Simulation summary

Task: estimate the r2SCAN result for V₂Cr₃ in I4/mmm (under biaxial strain of +1% in the (110) plane).
Answer: mean atomic volume 12.1 Å³ per atom

Q: What does PBEsol give for ZnPb₅Se₆ in C2/m (remark: doubtful)?
A: The electron effective mass is 0.16 m₀.

Q: What does OFR2 give for Al₈Si in I4/mmm?
A: The electronic DOS in a window of about ±0.2 eV centered on the Fermi energy is 0.404 states/eV per atom.

Q: What does RS-DDH give for GaAsO₃ in R3m?
A: The calculated E_g^dir is 6.185 eV.

As measured, ZnS (R3m) has a volume of 19.85 Å³/atom (15-layer polytype, diffraction).
Task: estimate the r2SCAN result for 15R-ZnS.
Answer: mean atomic volume 19.6 Å³ per atom

Q: What does r2SCAN give for Mg₂Y₂Cu₂AsP₃ in Cm?
A: The ΔH_f is -1.04 eV per atom.

In experiments on TiO2 (Pnma) at ambient pressure, the volume is 11.43 Å³/atom (diffraction).
Q: What does HSE06 give for ramsdellite-type TiO₂ (at p = 5 GPa)?
A: The mean atomic volume is 10.8 Å³ per atom.

Q: What does r2SCAN give for KCdP in P-6m2?
A: The hole conductivity effective mass (directional harmonic mean) is 0.211 m₀.

Task: estimate the rVV10 result for Tl2ICl in Amm2 (+0.5% biaxial strain in the (001) plane) (remark: without LO-TO splitting).
Answer: highest-frequency Γ mode without LO–TO splitting 110 1/cm

Q: What does PBEsol give for Hf₄SnPbAs₆ in I4̄2m (under biaxial strain of +1.6% in the (100) plane)?
A: The lowest optical-branch frequency at the BZ center (negative for an imaginary mode) is 30.62 1/cm.

Task: estimate the r2SCAN result for TeSO₆ in R3̄.
Answer: low-frequency dielectric constant 19.4

Q: What does PBEsol+D3 give for Ca3Al2Te6 in R3 (-1% biaxial strain in the (0001) plane)?
A: The mean atomic volume is 34.8 Å³ per atom.